LaOs4Sb12 [Im-3, #204]
functional: DFT-r2SCAN
average volume per atom: 24.2 Å³ per atom

Au3Mg [Pm-3m, #221]
functional: PET-OMat-S (machine-learned potential)
average volume per atom: 17.8 Å³ per atom
lab value: Au3Mg (Cmcm): volume = 16.92 Å³/atom (diffraction)

TlBiS2 [R-3m, #166], in the TlInS2 lattice
functional: DFT-PBEsol
density of states within about 0.2 eV of the Fermi energy: 0.054 states/eV per atom

YInAl2N4 [R3m]
functional: DFT-PBEsol
mass per unit volume: 5.985 g/cc
mean distance to the closest neighbouring atom: 2.184 Å
lattice parameter a: 3.140 Å
length of lattice vector c: 30.59 Å
⟨dNN⟩ (Al site, 6-fold coordination): 2.134 Å